[PBE+D3(BJ)] rhombohedral BiSbTe3 [#160], -2.25% biaxial strain parallel to (0001), zero out-of-plane strain: lowest optical-branch frequency at the BZ center (negative for an imaginary mode) = 50.06 cm^-1
[DFT-PBEsol] monoclinic ordered Ge1.5Si1.5N4 [#6], -3% biaxial strain parallel to (001), zero out-of-plane strain (remark: doubtful): direction-averaged hole mass m_h (harmonic mean) = 1.472 m0
[SCAN] YSc2N3 [P-3m1], -0.8% biaxial strain in the (0001) plane: calculated minimum vertical band gap = 1.141 eV
[CHGNet 0.3.0+D3(BJ) (machine-learned potential)] orthorhombic SiSe2 [Ibam] (remark: without LO-TO splitting): maximum zone-center phonon frequency (no LO-TO splitting) = 427 cm^-1; vs measured: highest zone-centre phonon 515 cm⁻¹ (bulk chain structure of edge-sharing tetrahedra, Raman)
[DFT-PBE] gamma-TiCu [P4/nmm], at 3 GPa: lowest optical-branch frequency at the BZ center (negative for an imaginary mode) = 179.3 cm^-1
[revPBE] tetragonal Ga2NAs [#115] (remark: without LO-TO splitting): maximum zone-center phonon frequency (no LO-TO splitting) = 432 cm^-1
[MACE-MPA-0+D3(BJ) (machine-learned potential)] monoclinic Ga5AlAs6 [#8], +1.5% (001) biaxial strain: ΔE vs. the undeformed cell = 4.939 meV/atom, mean in-plane stress (negative in compression) = 2.249 GPa
[DFT-PBEsol] hexagonal EuGa2 [#191] (remark: doubtful): electronic density of states near the Fermi level (within about 0.2 eV) = 1.278 states/eV per atom, spin polarization around the Fermi energy = 56.99 %
[PBE+D3(BJ)] hexagonal BiI [#194]: calculated energy gap = 0.00 eV; vs measured: BiI (C2/m): band gap 0.09 eV (ARPES)
[optB86b-vdW] cubic CdAs [#225] (remark: doubtful: it includes the strain energy of another functional's geometry): formation enthalpy = 0.12 eV per atom
[DFT-PBE] WC-type NbN: formation enthalpy = -1.17 eV per atom; vs measured: NbN (phase not stated): formation enthalpy -235.9 kJ/mol, or -1.222 eV/atom (298 K)
[DFT-PBEsol] rock-salt InN [Fm-3m], +1.6% uniaxial strain along [001]: ΔE vs. the undeformed cell = 2.228 meV/atom, uniaxial tensile stress (negative in compression) = 3.434 GPa
[DFT (LDA)] orthorhombic ordered Si0.5Ge0.5O2 [#65]: volume per atom = 8.4 A^3/atom
[MACE-MPA-0 (machine-learned potential)] orthorhombic MnHg2Ga2 [#69], -1.2% (001) biaxial strain (remark: not the ground state): ΔE vs. the undeformed cell = 2.288 meV/atom, mean in-plane stress (negative in compression) = -1.450 GPa
[DFT-PBE] orthorhombic TiTaAl6 [#65], +3% (010) biaxial strain: electronic density of states near the Fermi level (within about 0.2 eV) = 0.355 states/eV per atom, ΔE vs. the undeformed cell = 23.66 meV/atom, mean in-plane stress (negative in compression) = 7.496 GPa
[DFT-PBEsol] orthorhombic MnRh2NiAl4 [#65]: density ρ = 7.008 g/cc, average distance from each atom to its closest neighbor = 2.514 angstrom, unit cell dimension a = 5.807 angstrom, unit-cell edge length b = 11.75 angstrom, unit-cell edge length c = 5.935 angstrom, average of the 8 shortest interatomic distances from the Rh site = 2.561 angstrom
[DFT-PBE] hexagonal TaBaSe2 [#187]: electronic density of states near the Fermi level (within about 0.2 eV) = 0.475 states/eV per atom, mean Fermi velocity ⟨v_F⟩ = 4.897 10⁵ m/s
[DFT-PBEsol] VNbS4, sheet, +2% biaxial strain in its plane (remark: doubtful): ΔE vs. the undeformed cell = 3.997 meV/atom, avg. in-plane σ_2D (tension > 0) = 2.246 N/m
[DFT-PBE] orthorhombic GeZr2O6 [#21]: density ρ = 2.861 g/cc, average distance from each atom to its closest neighbor = 1.853 angstrom, unit cell dimension a = 6.083 angstrom, unit-cell edge length b = 10.19 angstrom, unit-cell edge length c = 6.572 angstrom, average of the 4 shortest interatomic distances from the Zr site = 1.954 angstrom
[DFT-PBE] ordered HfSe0.25S1.75, free-standing 2D crystal: direction-averaged hole mass m_h (harmonic mean) = 0.242 m0
[DFT (LDA)] hexagonal SbI3 [#173], uniaxial strain ∥ [11-20]: -1.2% (remark: doubtful): conduction-band effective mass = 0.45 m0
[HSE06@PBE] orthorhombic HfO2 [#61]: calculated energy gap = 5.81 eV; vs measured: HfO2 (phase not stated): band gap 5.65 eV (indirect)
[DFT-r2SCAN] orthorhombic Hg7S6Se [#44]: formation enthalpy = -0.20 eV per atom
[DFT-PBE] L12 La3In [Pm-3m]: bulk modulus = 38 GPa